DFT results

- Nd<sub>2</sub>Ni<sub>2</sub>O<sub>5</sub> (space group Pbam): PBE+U volume per atom 12.5 A^3/atom
- Cd<sub>2</sub>ZrTiO<sub>4</sub>S<sub>2</sub> (space group I4mm): MACE-MPA-0 (machine-learned potential) (remark: without LO-TO splitting) highest-frequency Γ mode without LO–TO splitting 745 cm⁻¹
- Ag2In2GeS6 (space group Cc), +3.38% shear strain between [010] and [001]: PET-OMat-S (machine-learned potential) E(ε) − E(0) 1.562 meV per atom, shear stress 0.590 GPa
- MgLiSn (space group F-43m): SCAN density of states within about 0.2 eV of the Fermi energy 0.408 states/eV per atom, average electron speed at the Fermi level 8.765 10⁵ m/s
- ThSb2 (space group P4/nmm), +1.5% biaxial strain in the (110) plane: PBEsol volume per atom 29.2 A^3/atom [lab value: unstrained ThSb2 (P4/nmm): volume 28.97 Å³/atom (diffraction)]
- SiSn (space group P3m1), -1.5% biaxial strain in the (0001) plane, other dimensions held: LDA m<sub>h</sub>* (harmonic average over directions) 0.160 mₑ, E(ε) − E(0) 6.418 meV per atom, ⟨σ<sub>∥</sub>⟩ (tension positive) -2.748 GPa
- Mg<sub>5</sub>ZnO<sub>6</sub> (space group C2/m): r²SCAN (remark: doubtful: it includes the strain energy of another functional's geometry) E<sub>f</sub> -2.79 eV atom⁻¹
- HgMgSe<sub>2</sub> (space group P3m1), P3m1-ordered, unlike-pair fraction 12%: r²SCAN density 5.688 g cm⁻³, mean nearest-neighbour (NN) spacing 2.615 Å, unit cell dimension a 4.294 Å, length of lattice vector c 27.99 Å